compound	symmetry	system	functional	calculated smallest direct gap [eV]	measured
Al$_4$AsSb$_3$	R3m, no. 160	-	HSEsol+SOC	0.810	-
Sc$_2$InN$_3$	Immm, no. 71	-	BEEF-vdW	1.685	-
NaTi2BiO6	R3	-	WC	2.820	NaTi2BiO6 (alloy, R3c): band gap 3.26 eV (diffuse reflectance)
Rb2HfCl6	P-3m1	-	r²SCAN-L	4.282	-
beta-sodium disulfide	-	biaxially strained by +3% in the (0001) plane, cell otherwise fixed	PBE0@PBE	3.148	-
GeSi9	I-4	-	HSE	1.862	-
ZrSn$_2$S$_2$Se$_4$	P3m1, no. 156	-	LDA	0.740	-
CaO (calcium oxide)	Cmcm, no. 63	-	HSE	4.909	CaO (NaCl structure, Fm-3m): smallest direct gap 6.88 eV (2 K, at X)